Computed values

Compound	Space group	Functional	Remark	Result	measured
TlAg₂RhO₄	P3̄1m	DFT-HSE06	-	computed smallest direct gap 1.51 eV; computed band gap with SOC 1.31 eV; mass density 8.51 g cm⁻³; E_compound − E_competing phases 8 meV/atom	-
Nb2MoSiTe6	Pnma	DFT-HSE06	-	computed smallest direct gap 0.90 eV	-
CdZnSi₂As₄	I4̄	DFT-r2SCAN	-	computed smallest direct gap 1.30 eV	-
KBOF₃	P1̄	DFT-HSE06	-	computed smallest direct gap 6.80 eV	-
Cs2DyAg3Te4	Pnma	DFT-HSE06	4f levels left out	computed smallest direct gap 1.53 eV	-
Pb₄S₇	C2	DFT-HSE06	-	computed smallest direct gap 1.65 eV	-
CsMg₅Ge₂Sb	P4₂/mnm	DFT-HSE06	-	computed smallest direct gap 0.22 eV; computed band gap with SOC 0.18 eV; mass density 3.42 g cm⁻³; E_compound − E_competing phases 123 meV/atom	-
ZrCoAs	F-43m	DFT-HSE06	-	computed smallest direct gap 2.64 eV	-
Mg₄Se₃S	P4̄3m	DFT-HSE06	-	computed smallest direct gap 3.72 eV; computed band gap with SOC 3.60 eV	-
Rh₃IrS₆	P1̄	DFT-HSE06	-	computed smallest direct gap 1.22 eV	-
SmScO3	Pnma	DFT-HSE06	4f levels left out	computed smallest direct gap 6.23 eV	SmScO3 (Pnma): optical gap 5.55 eV (from extrapolating the direct absorption edge, at an unstated temperature, by spectroscopic ellipsometry, on a film)
MnTaO₄	Cmmm	DFT-HSE06	-	computed smallest direct gap 3.12 eV	-